* MgSe8Y4Zn in F-43m, under 1 GPa: MACE-MPA-0+D3(BJ) (machine-learned potential) volume per atom 26.6 Å3/atom
* AlGa3N4 in P3m1, uniaxial strain ∥ [0001]: -0.8%: GFN1-xTB (tight binding) volume per atom 12.8 Å3/atom
* Fe in Fm-3m: rSCAN volume per atom 9.9 Å3/atom [measured: Fe (Im-3m): volume 11.64 Å³/atom (10 K, diffraction)]
* AlInN3Sc in Cm, Cm configuration, 57% heteroatomic pairs: PET-MAD-S 1.6+D3(BJ) (machine-learned potential) volume per atom 13.1 Å3/atom
* AlO4ScZn in R3m, -3.6% equibiaxial strain in (0001): rigid-ion Morse (force field) volume per atom 10.3 Å3/atom
* delafossite AgO2Sc in R-3m: PET-OMAD-S (machine-learned potential) volume per atom 13.5 Å3/atom
* Br3Ru in P6_3/mcm, -1.2% equibiaxial strain in (0001): PBE+D3(BJ) volume per atom 25.4 Å3/atom [measured: unstrained Br3Ru (P63/mcm): volume 26.69 Å³/atom (293 K, diffraction)]
* Co3NiSi8 in R-3m: DFT-LDA volume per atom 12.3 Å3/atom
* Ag9AuInSn in P4mm, uniaxial strain ∥ [001]: -2%: DFT (PBE) volume per atom 18.9 Å3/atom
* 1T-HfSe2 in P-3m1, -0.5% uniaxial strain along [11-20]: PBE+D3(BJ) volume per atom 24.1 Å3/atom
* AlFe3GeMo3 in Pm, +2.4% equibiaxial strain in (010): DFT (PBE) volume per atom 14.4 Å3/atom
* Nb2Se5 in Pbam, under 2 GPa: DFT (PBEsol) volume per atom 26.4 Å3/atom